BiMn (space group P6_3/mmc), at 6 GPa by DFT (PBEsol) → magnetic moment per atom 1.58 μB per atom; vs measured: BiMn (NiAs type, P63/mmc) at ambient pressure: saturation moment per atom 1.9 μB
VTi2HfO8 (space group Pmmm), ε_[001] = -1%, uniaxial by DFT (PBE) → spin polarization near the Fermi level 92.09 %, maximum spin magnetic moment on a single atom 1.008 μ_B, energy difference ΔE with respect to the unstrained lattice 1.319 meV atom⁻¹, uniaxial normal stress (compression negative) -3.826 GPa
AlBNP (space group P-6m2) by PBE+D3(BJ) → lattice parameter a 3.161 Å, c 6.476 Å, calculated density 2.453 g/cm³, mean nearest-neighbour (NN) spacing 1.825 Å
GeSSe, ultrathin sheet by HSE06 hybrid DFT (remark: doubtful) → ionization energy 6.52 eV
Li2Sb2O3Te3 (space group R3), ε_[0001] = -2%, uniaxial by DFT (PBEsol) → average DOS within approximately ±0.2 eV of the Fermi level 0.093 states/eV per atom, energy difference ΔE with respect to the unstrained lattice 1.796 meV atom⁻¹, uniaxial normal stress (compression negative) -1.294 GPa
GeS, ultrathin sheet, +1.5% uniaxial strain along the shortest lattice vector, other dimensions fixed by WC → computed electronic band gap 1.74 eV
delafossite CuScO2 (space group R-3m), at 1.5 GPa by r2SCAN meta-GGA (remark: doubtful) → directionally averaged hole effective mass (harmonic mean) 0.979 m_0
ordered Sn1.5Ge1.5N4 (space group P-6) by HSE06@PBE → computed minimum direct band gap 1.996 eV
SiSe2 (space group P4_2/mnm) by SCAN → computed electronic band gap 0.00 eV; vs measured: SiSe2 (phase not stated): band gap 2.4 eV
SnOS (space group P2_13) by DFT (PBE) → lattice parameter a 5.807 Å, calculated density 5.657 g/cm³, mean nearest-neighbour (NN) spacing 2.313 Å, shortest bond length from S to its first coordination sphere 2.658 Å, distance from sulfur to the furthest atom in its first coordination sphere 3.290 Å; vs measured: SnOS (phase not stated): density 5.31 g/cm³ (experimental, not X-ray)
NiHfB4 (space group Pbam) by DFT (PBE) → ΔHf -0.55 eV per atom
WSSe, ultrathin sheet by WC (remark: doubtful) → ionization energy 5.11 eV
Al2SeS (space group P-6m2), on the lattice of Ga2SeS by r2SCAN+rVV10 → min. optical phonon freq. at Γ (imag. as negative) 29.15 cm-1
Ta2SrBaO6 (space group Amm2), at 16 GPa by PET-OMat-S (machine-learned potential) → volume per atom 12.5 Å³ per atom
NiPtCoMn (space group Pmmm) by DFT (PBEsol) → N(EF) 0.983 states/eV per atom, avg. Fermi velocity vF 2.894 10⁵ m/s, spin polarization near the Fermi level 38.73 %, maximum spin magnetic moment on a single atom 2.770 μ_B
Pb2BaSrS6 (space group I-42m) by DFT (PBEsol) → volume per atom 27.8 Å³ per atom
GeSe, ultrathin sheet by DFT (PBEsol) (remark: without LO-TO splitting) → highest phonon wavenumber at q = 0 (without LO–TO splitting) 235 cm-1
ordered ZnS0.625Se0.375 (space group P3m1), (0001) biaxial strain, ε = +2% by r2SCAN meta-GGA → directionally averaged hole effective mass (harmonic mean) 0.467 m_0, energy difference ΔE with respect to the unstrained lattice 7.144 meV atom⁻¹, average of the two in-plane principal stresses (tension taken as positive) 2.781 GPa
W4V6Hf3As (space group P6_3/mmc) by DFT (PBE) → maximum spin magnetic moment on a single atom 0.000 μ_B
Ga3AlN4 (space group Cm), +3% biaxial strain in the (001) plane by GLLB-SC → computed minimum direct band gap 2.868 eV; vs measured: Ga3AlN4 (alloy, P63mc): band gap 3.95 eV (film, 106 nm, 300 K, spectroscopic ellipsometry)
InBNAs (space group R3m) by PET-OMat-S (machine-learned potential) → ΔHf -0.10 eV per atom
W6TaTi (space group Pmmm) by EAM (force field) → min. optical phonon freq. at Γ (imag. as negative) 110.2 cm-1
brownmillerite-type In2Sr2O5 by r2SCAN meta-GGA → volume per atom 15.6 Å³ per atom; vs measured: volume 15.46 Å³/atom (diffraction)
TiZrHfPb3O9 (space group P3m1), (0001) biaxial strain, ε = +2% by revPBE → computed minimum direct band gap 2.730 eV
VTaAsP (space group Imm2) by DFT (PBE) → average DOS within approximately ±0.2 eV of the Fermi level 0.341 states/eV per atom, avg. Fermi velocity vF 2.599 10⁵ m/s
SnGaSr (space group P6_3/mmc) by r2SCAN meta-GGA (remark: without LO-TO splitting) → highest phonon wavenumber at q = 0 (without LO–TO splitting) 199 cm-1
double perovskite BiCuCs2Cl6 (space group Fm-3m), at 8 GPa by optB88-vdW → computed electronic band gap 0.95 eV
Ti2MoAl (space group Fm-3m) by DFT (PBEsol) → computed electronic band gap 0.00 eV
Sn2SeCTe5 (space group P3m1) by rev-vdW-DF2 (remark: doubtful: the result may have an error that comes from the set-up or the analysis) → mean distance between the Sn site and its first-shell neighbors 3.120 Å
Na6CSe (space group P-6m2), on the lattice of Na6CTe by revTPSS → average DOS within approximately ±0.2 eV of the Fermi level 0.233 states/eV per atom
AlInO3 (space group R3c) by DFT (PBEsol) → min. optical phonon freq. at Γ (imag. as negative) 144.8 cm-1
Ru5Si3 (space group Pbam), ε_[001] = +2.4%, uniaxial by DFT-LDA → distance from silicon to the furthest atom in its first coordination sphere 3.043 Å, average transverse strain -0.815 %